DFT results

Calculations on ordered In0.25Al0.75Te (P63mc) with PBE0-1/3 yield a calculated largest energy gap near the Fermi level of 2.418 eV and a calculated gap between the highest occupied and lowest unoccupied levels of 2.418 eV. With HSE06, we obtain for Te_S (site 2 of 3) in a sheet of HfPt2S3Se3 (substitution level 1/9) (remark: doubtful: it includes the strain energy of another functional's geometry) a ΔE_sub of -0.24 eV. With BEEF-vdW, we obtain for neutral H_i in SrMgAg5 intermetallic (I-4m2) (28 atoms per supercell, pure elements as reference) (remark: doubtful: it includes the strain energy of another functional's geometry) a ΔE_f of 0.53 eV. With r2SCAN, we obtain for a (100) slab of Na3H2I (~9 Å thick, indexed on the ordered crystal's axes, outermost Na replaced by Ag) a conduction band minimum below the vacuum level of 3.19 eV. With r²SCAN+SOC, we obtain for LaPt3Cu2 intermetallic (P6/mmm) an average DOS within approximately ±0.4 eV of the Fermi level of 0.487 states/eV per atom. With PET-MAD-S 1.6+D3(BJ) (machine-learned potential), we obtain for an atomically thin sheet of palladium phosphide sulfide (Pbcn) (2L) a cleaving energy of 0.51 J/m^2. With r2SCAN, we obtain for the (100) surface of AuAg2Sn (I-4m2) (8.6 Å film) a mean nearest-neighbour (NN) spacing of 2.841 angstrom, a distance between the top and bottom atomic planes of the slab of 7.143 angstrom and a shortest interatomic distance of 2.804 angstrom. Calculations on the (001) surface of BaCu2Se2 (Pnma) (21.3 Å film) with PET-OMAD-S (machine-learned potential) yield a specific surface energy of 0.62 J/m^2. Calculations on BaSrPt intermetallic (P3m1) with HSE03 yield an average DOS within approximately ±0.2 eV of the Fermi level of 0.381 states/eV per atom. With r²SCAN+rVV10, we obtain for Ag_Pt in TiIrPt2 intermetallic (P4/mmm) (substitution level 1/16) a ΔE_sub of 1.59 eV. With PBEsol, we obtain for a (100) slab of selenium (Cmcm) (film 12.4 angstroms in thickness) (remark: doubtful) a work function Φ of 4.73 eV. Measurements on Se (phase not stated) find a work function of 5.9 eV (clean surface in vacuum). Calculations on a (11-20) slab of WC-type ZrSe (film 10.6 angstroms in thickness) with MS-PBEl (remark: doubtful: it includes the strain energy of another functional's geometry) yield a specific surface energy of 1.43 J/m^2. Calculations on a neutral vanadium-on-Mo antisite (site 1 of 4) in vanadium molybdenum nitride (V3Mo5N8) (P2/m) (32-atom simulation cell) with PBEsol yield an average DOS within approximately ±0.4 eV of the Fermi level of 0.363 states/eV per atom. With r2SCAN, we obtain for a (11-20) slab of Sr2Au2PAs (P-6m2) (film 11.0 angstroms in thickness) a conduction band minimum below the vacuum level of 3.61 eV. Calculations on a (11-20) slab of lanthanum palladium silver germanide (La2PdAgGe2) (P-6m2) (film 11.0 angstroms in thickness) with HSE06 (remark: doubtful: it includes the strain energy of another functional's geometry) yield a specific surface energy of 1.20 J/m^2. Calculations on Ti5VRh6 intermetallic (Immm) with r2SCAN yield a cell parameter a of 4.157 angstrom, a unit cell dimension b of 6.880 angstrom, a unit-cell edge length c of 12.15 angstrom, a volumetric mass density of 8.673 g/cm3, a mean nearest-neighbour (NN) spacing of 2.581 angstrom and a shortest interatomic distance of 2.555 angstrom. With PBEsol, we obtain for a neutral Ti vacancy in TiWCo3Al3 (P-4m2) (32-atom cell) an average DOS within approximately ±0.4 eV of the Fermi level of 0.960 states/eV per atom, a net spin magnetic moment per cell of 0.000 μ_B and a largest atomic spin magnetic moment of 0.000 μ_B. Calculations on a (110) slab of TaCu2Zn3 intermetallic (P4/mmm) (film 6.0 angstroms in thickness) with PBEsol yield a specific surface energy of 1.85 J/m^2. Calculations on O_N (site 5 of 5) in hafnium zirconium niobium nitride (HfZr3NbN5) (Cm) (substitution level 1/15) with r2SCAN yield a cell parameter a of 5.576 angstrom, a unit cell dimension b of 3.218 angstrom, a unit-cell edge length c of 13.20 angstrom, an average bond length at the dopant site (6 nearest neighbors) of 2.380 angstrom and a volume change per atom of 0.385 %. Calculations on Hf_Pt in L12-ordered CoPt3 (substitution level 1/24) with r2SCAN (remark: doubtful) yield a net spin magnetic moment per cell of 22.41 μ_B. Calculations on CsNiC3N3S3 (P21/c) with PBEsol yield a calculated gap between the highest occupied and lowest unoccupied levels of 0.592 eV. With PBEsol, we obtain for the (11-20) surface of Sn5STe4 (R-3m) (8.8 Å film) a mean nearest-neighbour (NN) spacing of 2.864 angstrom, a distance between the top and bottom atomic planes of the slab of 6.878 angstrom and a shortest interatomic distance of 2.623 angstrom. With HSE06, we obtain for Te_Ta in trirutile Ta2VO6 (dopant: Te, 25%) (remark: not the ground state) a calculated gap between the highest occupied and lowest unoccupied levels of 1.250 eV, a net spin magnetic moment per cell of 5 μ_B and a largest atomic spin magnetic moment of 2.285 μ_B. Calculations on a (001) slab of Nb6Mo5Co intermetallic (Immm) (film 20.2 angstroms in thickness) with r2SCAN yield a specific surface energy of 2.87 J/m^2. Calculations on the (110) surface of HfZr2CN2 (I4/mmm) (11.4 Å film) with HSE06 (remark: doubtful: it includes the strain energy of another functional's geometry) yield a specific surface energy of 1.66 J/m^2. Calculations on Bi2InO4F (C2/m) with r2SCAN yield a m_e* of 0.49 mₑ. Calculations on Ga substituting for Co in Heusler FeCo2Ge (Fm-3m) (1 in 16) with BEEF-vdW yield an average DOS within approximately ±0.4 eV of the Fermi level of 1.030 states/eV per atom, a spin polarisation near the Fermi level of -65.26 %, a net spin magnetic moment per cell of 42.91 μ_B and a largest atomic spin magnetic moment of 2.867 μ_B. Calculations on the (100) surface of La2Ag2O5 (C2/m) (12.3 Å film) with r2SCAN (remark: doubtful) yield a work function Φ of 4.77 eV. Calculations on Ru_Cu in CuBS2 (I-42d) (substitution level 1/10) with HSE06 yield a calculated largest energy gap near the Fermi level of 1.566 eV, a calculated gap between the highest occupied and lowest unoccupied levels of 1.566 eV, a net spin magnetic moment per cell of 1 μ_B and a largest atomic spin magnetic moment of 0.655 μ_B. When CuBS2 (I-42d) is measured, the optical gap is 3.61 eV (at an unstated temperature, by diffuse reflectance, on a powder). Calculations on the (11-20) surface of Sc4PtNi3 (R-3m) (6.7 Å film) with HSE12s (remark: doubtful) yield an average DOS within approximately ±0.2 eV of the Fermi level of 0.609 states/eV per atom. With HISS, we obtain for Ag_Cu (site 2 of 3) in copper zinc fluoride (Cu3ZnF8) (Cm) (substitution level 1/9) (remark: doubtful: the cell isn't fully relaxed) a net spin magnetic moment per cell of 7 μ_B and a largest atomic spin magnetic moment of 0.876 μ_B. Calculations on a (110) slab of Ru2Ir3Zn intermetallic (P4/mmm) (film 5.7 angstroms in thickness) with r2SCAN yield a work function Φ of 5.07 eV.